First-principles data

Compound & Symmetry & Functional & Remark & Result & measured \\
\hline
monoclinic CeK$_3$O$_9$Pu$_2$ & #8 & DFT-r2SCAN & - & hole effective mass along b 2.4 m0; effective mass of holes in a direction inclined at 22° to [10$\bar{1}$] 17 m0 & - \\
monoclinic RbVO$_2$(SeO$_4$)·3H$_2$O & #4 & r2SCAN + spin-orbit coupling & - & valence-band spin splitting Δ$_v$ 0.00 meV; spin splitting Δ$_{CB}$ 0.00 meV & - \\
monoclinic C$_3$CrMoY$_2$ & #8 & DFT-r2SCAN & metallic, and in good metals electrons carry most of the heat & K/μ 2.00; speed of sound (longitudinal) 6.46 km s⁻¹; transverse sound velocity 3.54 km s⁻¹; average sound velocity 3.95 km s⁻¹; Debye temperature 485 K; lower limit of lattice thermal conductivity 1.3 W/(m K) & - \\
K3NdV2O8 & P21/m & DFT-r2SCAN & - & V–O nearest-neighbor distance 1.67 Å; Nd–O nearest-neighbor distance 2.35 Å; K–O nearest-neighbor distance 2.58 Å & - \\
trigonal Ba$_9$N$_2$Sn$_3$ & #164 & DFT-r2SCAN & - & ε$_2$ at 3 eV excluding the intraband (Drude) term 8.4; ε$_2$ at 5 eV excluding the intraband (Drude) term 4.2 & - \\
monoclinic BMn$_2$O$_4$ & #14 & r2SCAN+U & - & K/μ 2.54; speed of sound (longitudinal) 7.06 km s⁻¹; transverse sound velocity 3.59 km s⁻¹; average sound velocity 4.02 km s⁻¹; Debye temperature 550 K; lower limit of lattice thermal conductivity 1.7 W/(m K) & - \\
rhombohedral Ca$_3$Mg$_2$Ni$_7$ & #166 & DFT-r2SCAN & - & ħω_p 2.65 eV; Fermi velocity v$_F$ (rms) 2.41 ×10⁵ m/s; product of electrical resistivity ρ and carrier mean free path λ 17.9 ×10⁻¹⁶ Ω m²; ω$_p$,min 2.32 eV; largest principal plasma frequency 2.80 eV; electrical resistivity times electron mean free path (ρ·λ) for transport along the best axis 15.9 ×10⁻¹⁶ Ω m² & - \\
orthorhombic Li$_2$O$_2$ (lithium peroxide) & #62 & DFT-HSE06 & - & theoretical lowest direct bandgap 5.30 eV; theoretical E$_{gap}$ with SO coupling 4.29 eV & Li2O2 (P63/mmc): optical gap 3.0 eV (powder, 295 K, UV/Vis diffuse reflectance) \\